Simulation summary

Crystal & Space group & System & Method & Remark & Result & measured \\
\hline
rhombohedral Zr3TaC2N2 & R-3m, rhombohedral & - & rev-vdW-DF2 & - & density of states within about 0.2 eV of the Fermi energy 0.302 states/eV per atom & - \\
CuAu-type NbIr & - & - & OFR2 & - & calculated E_g 0.00 eV & NbIr (phase not stated): band gap 0 eV (a metal, no gap) \\
Na3UO4 & I4/mmm & - & DFT-PBEsol & - & maximum spin magnetic moment on a single atom 0.776 μB & - \\
InGaSe2 & P21/m & - & DFT-HSE06 & - & calculated E_g 1.12 eV & - \\
monoclinic ordered Ge0.875Si0.125 & Cm, monoclinic & [100]–[010] shear strain: +6.75% & DFT-PBEsol & - & E_strained − E_unstrained 13.11 meV/atom; stress in shear 2.760 GPa & - \\
tetragonal GaB2As3 & I-4m2, tetragonal & - & SCAN0 & - & calculated direct gap E_g,dir 2.002 eV & - \\
tetragonal Mn2GeS4 & I-42m, tetragonal & - & DFT-PBEsol & without LO-TO splitting & ω_max(Γ) 359 cm-1 & - \\
Mg2Cd3Te5 & R3m & - & DFT-r2SCAN & - & a-axis lattice constant 4.615 Å; c lattice constant 56.37 Å; ρ 4.905 g/cm^3; mean nearest-neighbour (NN) spacing 2.816 Å & - \\
Ba2HfSe4 & I4/mmm & - & PBEsol+D3(BJ) & - & wavenumber of the lowest-lying optical phonon at the Brillouin zone centre (negative if imaginary) -49.37 cm-1 & - \\
Ba3Lu2O7 & I4/mmm & - & DFT-HSE06 & - & density of states within about 0.4 eV of the Fermi energy 0.677 states/eV per atom & - \\
rhombohedral Rb2AuCl & R-3m, rhombohedral & - & DFT-HSE06 & - & a-axis lattice constant 4.836 Å; c lattice constant 24.23 Å; ρ 4.095 g/cm^3; mean nearest-neighbour (NN) spacing 3.405 Å & - \\
rhombohedral BaTiO3 & R3m & - & PET-OMat-S (machine-learned potential) & - & mean κ_lat (T = 300 K) 6.364 W/m·K; κ_lat ⊥ c at 300 K 6.584 W/m·K; c-axis κ_lat at 300 K 5.923 W/m·K; orientation-averaged phonon thermal conductivity at 300 K for isotopically pure material 6.386 W/m·K & BaTiO3 (P4mm): thermal conductivity 6.2 W/(m K) (300 K), thermal conductivity 4.2 W/(m K) (single crystal, in the basal plane, 295 K, scanning thermal microscopy), thermal conductivity 2.7 W/(m K) (single crystal, along c, 295 K, scanning thermal microscopy) \\
tetragonal Ba2CaAu & P4/mmm, tetragonal & - & r2SCAN+SOC & - & density of states within about 0.2 eV of the Fermi energy 1.018 states/eV per atom; average Fermi velocity 3.105 10⁵ m/s & - \\
hexagonal CoAl2Si & P63/mmc, hexagonal & - & DFT-r2SCAN & - & density of states within about 0.2 eV of the Fermi energy 0.344 states/eV per atom & - \\
trigonal BaCa2Br6 & P-31m, trigonal & ε_[0001] = +2.4%, uniaxial & DFT-HSE06 & - & mean transverse strain ε_trans -0.760 % & - \\
tetragonal Pd3Al2 & I4/mmm, tetragonal & - & DFT-PBEsol & - & density of states within about 0.2 eV of the Fermi energy 0.320 states/eV per atom & - \\
IrAsTe & Pmn21 & +1% biaxial strain in the (100) plane & DFT-PBEsol & without LO-TO splitting & ω_max(Γ) 263 cm-1 & - \\
orthorhombic Na3HF2 & Immm, orthorhombic & ε_[001] = +1.6%, uniaxial & DFT-r2SCAN & - & static dielectric constant κ 5.8 & - \\
tetragonal LaVO4 & I41/amd & - & DFT-r2SCAN & - & V/N 15.2 Å³ per atom & LaVO4 (P21/c): volume 13.91 Å³/atom (diffraction) \\
rock-salt ZrC & Fm-3m & -1.5% biaxial strain in the (110) plane & PET-OMAD-S (machine-learned potential) & - & E_strained − E_unstrained 8.168 meV/atom; mean in-plane normal stress in the tension-positive convention -7.000 GPa & - \\
monoclinic Na2YScS4 & P2/m, monoclinic & - & DFT-r2SCAN & - & calculated E_g 2.28 eV & - \\
PbCd2SeS2 & Cm & - & DFT-r2SCAN & - & average electron effective mass 0.57 m_0 & - \\
monoclinic MgZnHfTiN4 & P2/m, monoclinic & biaxially strained by +2.4% in the (001) plane & v2-sregTM & - & calculated direct gap E_g,dir 0.958 eV & - \\
monoclinic In4AlAs2NSb2 & Cm, monoclinic & - & DFT (LDA) & doubtful: it includes the strain energy of another functional's geometry & In4AlAs3Sb2–In4AlN3Sb2 mixing energy (Cm endmembers as reference) 73.93 meV/atom & - \\
tetragonal NbPt & P4/mmm, tetragonal & - & DFT-PBEsol & - & wavenumber of the lowest-lying optical phonon at the Brillouin zone centre (negative if imaginary) 144.0 cm-1 & - \\
tetragonal BaPbSe2 & P4/mmm, tetragonal & - & DFT-PBEsol & - & formation energy from the elements -1.28 eV/atom & - \\
cubic Pt6MgAl & Fm-3m, cubic & - & WC & - & V/N 14.9 Å³ per atom & - \\
ZrRhAs & F-43m & - & r2SCAN+D3(BJ)-ATM & - & V/N 18.5 Å³ per atom & - \\
trigonal Ca2CuZn6 & P-3m1, trigonal & - & SevenNet-l3i5 (machine-learned potential) & - & G_VRH 13.72 GPa; isotropic Young's modulus in the Voigt–Reuss–Hill (VRH) scheme 38.05 GPa; stiffness matrix element C11 69.46 GPa; stiffness matrix element C12 42.88 GPa; stiffness matrix element C13 51.50 GPa; stiffness matrix element C33 80.97 GPa & - \\
tetragonal HfZrInGa & P4mm, tetragonal & - & DFT-HSE06 & - & density of states within about 0.2 eV of the Fermi energy 0.458 states/eV per atom; average Fermi velocity 5.793 10⁵ m/s & - \\
tetragonal NaCoO2 & P4/nmm, tetragonal & - & rev-vdW-DF2+U & not the ground state & maximum spin magnetic moment on a single atom 3.047 μB & - \\
orthorhombic BSeF & Amm2, orthorhombic & - & AFQMC & - & cohesive energy E_c 4.468 eV/atom & - \\